{"formula": "stishovite (silicon(IV) oxide)", "expt.": "refractive index = 1.812 (crystalline, 6-coordinated Si, at 589 nm, mean over crystal directions if anisotropic), size of the birefringence = 0.027 (stishovite, at 589 nm, uniaxial positive); SiO2 (amorphous): electronic permittivity = 2.13", "xc": "GGA-PBEsol", "average high-frequency dielectric constant": 3.457, "long-wavelength index of refraction (isotropic average)": 1.859, "optical anisotropy Δn (n_e − n_o)": 0.048}
{"formula": "rhombohedral lanthanum aluminium oxide", "sg": "No. 167", "expt.": "volume = 11.05 Å³/atom (diffraction)", "xc": "GGA-PBE", "average volume per atom [Å3/atom]": 11.1}
{"formula": "ordered Ge0.1Si0.9", "sg": "No. 8", "case": "external pressure of 6 GPa", "xc": "GGA-PBEsol", "directionally averaged hole effective mass (harmonic mean) [m₀]": 0.215}
{"formula": "SnCuNi2", "sg": "No. 40", "case": "+1% (001) biaxial strain, out-of-plane dimension fixed", "xc": "GGA-PBEsol", "mean nearest-neighbor separation [angstrom]": 2.536, "smallest first-neighbour distance of copper [angstrom]": 2.506, "maximum first-shell Cu–neighbour separation r_max [angstrom]": 2.822}
{"formula": "Hf3TiS8", "sg": "P-4m2", "xc": "SevenNet-l3i5 (machine-learned potential)", "remark": "without LO-TO splitting", "highest phonon wavenumber at q = 0 (without LO–TO splitting) [1/cm]": 370}
{"formula": "GeSi2O6", "sg": "C222", "case": "-1.5% uniaxial strain along [001]", "xc": "GGA-PBEsol", "maximum first-shell Si–neighbour separation r_max [angstrom]": 1.619, "mean transverse strain ε_trans [%]": 0.650}
{"formula": "TiZrBa2O6", "sg": "No. 38", "case": "+3% isotropic strain within the (001) plane", "xc": "rev-vdW-DF2", "remark": "doubtful", "directionally averaged hole effective mass (harmonic mean) [m₀]": 1.298}
{"formula": "ZnCd2MgTe4", "sg": "No. 82", "case": "-0.5% isotropic strain within the (001) plane", "xc": "GGA-PBE", "directionally averaged hole effective mass (harmonic mean) [m₀]": 0.223, "E_strain [meV atom⁻¹]": 0.282, "mean in-plane stress σ_∥ (positive = tensile) [GPa]": -0.215}
{"formula": "ordered TiSi0.75Ge0.25", "sg": "No. 10", "case": "+2% (100) biaxial strain, out-of-plane dimension fixed", "xc": "r²SCAN", "DOS within ~0.2 eV of E_F [states/eV per atom]": 0.503, "E_strain [meV atom⁻¹]": 12.13, "mean in-plane stress σ_∥ (positive = tensile) [GPa]": 6.363}
{"formula": "WRuCN", "sg": "No. 186", "xc": "GGA-PBEsol", "computed bandgap [eV]": 0.00}
{"formula": "NbZrCaBaO6", "sg": "No. 216", "case": "lattice parameters set to BaSrZrNbO6 values", "xc": "GGA-PBEsol", "DOS within ~0.2 eV of E_F [states/eV per atom]": 0.208}
{"formula": "geikielite (magnesium titanium trioxide)", "case": "+2% isotropic strain within the (0001) plane", "xc": "PET-OMAD-S (machine-learned potential)", "E_strain [meV atom⁻¹]": 9.782, "mean in-plane stress σ_∥ (positive = tensile) [GPa]": 7.542}
{"formula": "ordered Mo0.5W0.5Se2", "sg": "No. 164", "case": "uniaxial [11-20] strain of +2.4%, laterally clamped", "xc": "GFN1-xTB (tight binding)", "directionally averaged hole effective mass (harmonic mean) [m₀]": 0.741, "E_strain [meV atom⁻¹]": 5.022, "uniaxial stress (tension positive) [GPa]": 3.366}
{"formula": "Tl2SnCl6", "sg": "Fm-3m", "expt.": "a = 9.99 Å (K2PtCl6 type (J1_1))", "xc": "GGA-PBE", "unit-cell edge length a [angstrom]": 10.28, "density [g/cc]": 4.531, "mean nearest-neighbor separation [angstrom]": 2.729, "smallest first-neighbour distance of thallium [angstrom]": 3.634, "maximum first-shell Tl–neighbour separation r_max [angstrom]": 3.634}
{"formula": "Fe3TbB4O12", "sg": "No. 5", "xc": "PBE+U", "unit-cell edge length a [angstrom]": 7.543, "lattice constant b [angstrom]": 9.639, "lattice parameter c [angstrom]": 6.118, "conventional-cell β [deg]": 112.7}
{"formula": "vacancy-ordered double perovskite cesium hexachlorotellurate(IV)", "xc": "GW (G₀W₀@PBE)", "computed E_g (direct) [eV]": 4.457}